Computed values

At the MS2 level, trigonal cesium nitrate shows an E_form of -0.99 eV per atom. In the lab, CsNO3 (P31) shows a formation enthalpy of -506 kJ/mol (298 K).
According to r2SCAN0, beta-lead dioxide [P4_2/mnm] has an E_form of -0.89 eV per atom. Experiment gives it a formation enthalpy of -276.6 kJ/mol (β, tetragonal, 298 K).
At the r2SCAN+D3 level, γ'-molybdenum monocarbide [P6_3/mmc] shows an E_form of 0.06 eV per atom. In experiments on MoC (phase not stated), the formation enthalpy is -2 kcal/mol (298 K).
At the r2SCAN0 level, Fe2Ge3 [P-4c2] shows an E_form of 0.26 eV per atom.
According to revPBE, BaO9Si3Ti [P-6c2] has a B_0 of 101 GPa. In the lab, BaO9Si3Ti (P-6c2) shows a bulk modulus of 117.9 GPa (benitoite, low-pressure hexagonal, single crystal, single-crystal X-ray diffraction compression).
At the r²SCAN level, alpha-molybdenum trioxide shows a calculated band-gap energy of 2.40 eV. When MoO3 (Pnma) is measured, the optical gap is 3.0 eV (optical absorption).
At the r²SCAN level, GeIr [Pnma] shows an E_form of -0.34 eV per atom. Experiment gives it a formation enthalpy of -66.2 kJ/mol (by direct synthesis calorimetry).
According to r2SCAN0, Ni3Sn-type lanthanum trialuminide [P6_3/mmc] has a lattice parameter a of 6.636 Å and a c of 4.669 Å. Experimentally, it has a = 6.662, c = 4.609 Å (powder, X-ray diffraction).
According to r2SCAN+rVV10, thallium gallium telluride [I4/mcm] has a binding energy per atom relative to free atoms of 3.04 eV per atom.
At the r2SCAN+rVV10 level, CeOs4P12 [Im-3] shows a lattice parameter a of 8.074 Å. Experiment gives it a = 8.063 Å (filled skutterudite, LaFe4P12 type).
According to r2SCAN+rVV10, iridium trisilicide [P6_3mc] has a net magnetization of 0.00 μ_B/atom.
At the OFR2 level, GeNa2S4Sr [R3c] shows an average volume per atom of 22.7 Å^3/atom. Measurements on it find a volume of 23.15 Å³/atom (296 K, diffraction).
According to GGA-PBE, Bi7F11O5 [C2] has a lattice parameter a of 13.636 Å, a b-axis lattice constant of 5.694 Å, a c of 9.324 Å and an interaxial angle β of 95.98 °. In the lab, it shows a = 13.524, b = 5.529, c = 9.189 Å (293 K, powder X-ray diffraction, on the paper's own axes).
At the GGA-PBEsol level, farringtonite magnesium phosphate shows an E_form of -2.69 eV per atom. In the lab, it shows a formation enthalpy of -3780.7 kJ/mol, or -3.0142 eV/atom (298 K).
According to optB86b-vdW, CoGa2O4 [Imma] has an average volume per atom of 10.3 Å^3/atom.
At the vdW-DF2 level, inverse spinel magnesium indium sulfide [Imma] shows a calculated band-gap energy of 0.49 eV.